CdSnAsSb (space group R3m), +3% uniaxial strain along [0001] | OFR2 | atomic volume: 31.5 Å^3/atom
Nb3Cr (space group #123) | GGA-PBEsol | atomic volume: 15.9 Å^3/atom
Ag2AsOF5 (space group Imm2) | SevenNet-l3i5 (machine-learned potential) | atomic volume: 18.3 Å^3/atom
Mg4TeSe3 (space group P-43m) | LDA | atomic volume: 26.9 Å^3/atom
Ca2SiTe4 (space group #121) | LAK | atomic volume: 43.8 Å^3/atom
KLa2NbO6 (space group #12), -2% isotropic strain within the (001) plane | PET-MAD-S 1.6 (machine-learned potential) | atomic volume: 15.4 Å^3/atom
In4N3P (space group Cm) | r²SCAN | atomic volume: 17.9 Å^3/atom
SrRhCoP2 (space group #119) | LDA | atomic volume: 16.5 Å^3/atom
NbSe2Cl2 (space group #12) | HSE06+D3(BJ) | atomic volume: 21.9 Å^3/atom [measured: NbSe2Cl2 (P-1): volume 23.68 Å³/atom (diffraction)]
Ca2RhCuGa (space group #44) | MACE-MPA-0 (machine-learned potential) | atomic volume: 21.0 Å^3/atom
Mg2SiSe4 (space group #227), external pressure of 1.5 GPa | r²SCAN | atomic volume: 21.7 Å^3/atom
TiVAlN (space group #187) | GGA-PBEsol | atomic volume: 12.1 Å^3/atom
Ag4Al (space group #65) | PET-OMat-S (machine-learned potential) | atomic volume: 18.8 Å^3/atom
ZrIrRhNi (space group #47) | r²SCAN+rVV10 | atomic volume: 14.5 Å^3/atom
hcp nickel (space group #194) | EAM (force field) | atomic volume: 11.0 Å^3/atom [measured: Ni (Fm-3m): volume 10.94 Å³/atom (293 K, diffraction)]
Cd3Zn5S8 (space group P3m1) | PET-OMat-S (machine-learned potential) | atomic volume: 22.3 Å^3/atom